DFT results

## α-manganese sulfide
optB86b-vdW results
volume per atom: 16.3 Å3/atom
expt.: volume 17.82 Å³/atom (diffraction)